Computed values

CaCu (R-3m); r2SCAN+rVV10; volume: 26 Å³ per atom
Co2Ti (#194); DFT (r2SCAN); volume: 12 Å³ per atom [experiment: Co2Ti (Fd-3m): volume 12.55 Å³/atom (diffraction)]